{"formula": "monoclinic Hg3PbSe2Te2", "sg": "Cm", "xc": "PBE+D3(BJ)", "theoretical electronic band gap [eV]": 0.28}
{"formula": "hexagonal ordered MoS1.5Se0.5", "sg": "P-6m2", "xc": "HSE06@PBE", "theoretical electronic band gap [eV]": 0.86, "lab value": "MoS1.5Se0.5 (alloy, P63/mmc): optical gap 1.79 eV (1 layer, photoluminescence)"}
{"formula": "hexagonal Cu5Ta", "sg": "P6_322", "xc": "DFT-LDA", "theoretical electronic band gap [eV]": 0.00}
{"formula": "tetragonal Pd2Co3Fe5", "sg": "P4/mmm", "xc": "DFT-LDA", "theoretical electronic band gap [eV]": 0.00}